DFT results

compound  space group  system  functional  result  expt.
Sc5AsSe5  C2/m, #12  -  phonons alone in PBEsol, at 300 K  electron mean free path λ (300 K) 8.8 nm  -
RbCaCl3  R-3c, #167  -  r2SCAN+rVV10  atomic volume 29.7 Å^3/atom  -
BaV2O6  C222, #21  -  LDA  net magnetic moment μ 0.00 μB/atom  -
Tb4Ni3Rh  Pmm2, #25  -  r²SCAN  B_0 82 GPa  -
ErBO3  C2/c  (30-1) surface  r²SCAN  surface formation energy 1.04 J/m²  -
Ba5Al6O14  Cmc2_1, #36  -  HSE  enthalpy of formation -3.03 eV/atom  -
CaCd4In  P6/mmm  -  Meep, on r2SCAN  photomask dense-line image contrast 95.7 %; reticle-induced offset in best focus between two pitches 21.5 nm  -
BaCu2SnS4  P3121  -  HSE  calculated bandgap 1.60 eV  band gap = 1.96 eV (powder, 295 K, diffuse reflectance)
Ti5Os(310)  C2/m, #12  -  r²SCAN  surface formation energy 2.34 J/m²  -
BeCdGe2P4  I-4  -  DD-r2SCANH with spin-orbit coupling  calculated bandgap 1.71 eV  -
chalcopyrite CuAlSe2  -  -  TASK  calculated TASK lowest direct band gap minus fundamental band gap 0.00 eV  -
Na2UO4  Pbam  (210) surface  r²SCAN  surface formation energy 0.58 J/m²  -